Computed values

MS-PBEl gives In4B4P2Sb5As (Fmm2) a density of states within about 0.4 eV of the Fermi energy of 0.096 states/eV per atom. DFT-LDA gives monoclinic calcium cobalt gallium germanide Ca2Co4Ga5Ge (Cm) (middle pair) a density of states within about 0.4 eV of the Fermi energy of 0.647 states/eV per atom. MS-PBEl gives Co_Al in G-phase MnAl12 (8.33% Co) a density of states within about 0.4 eV of the Fermi energy of 0.462 states/eV per atom. DSH gives zircon-type LaVO4 a computed maximum bandgap in the neighbourhood of the Fermi energy of 6.173 eV and a computed electronic gap between occupied and empty levels of 6.173 eV. In the lab, LaVO4 (P21/c) shows an optical gap of 3.4 eV (roughly, from a Tauc plot that assumes an indirect gap, at room temperature, by diffuse reflectance, on a polycrystal).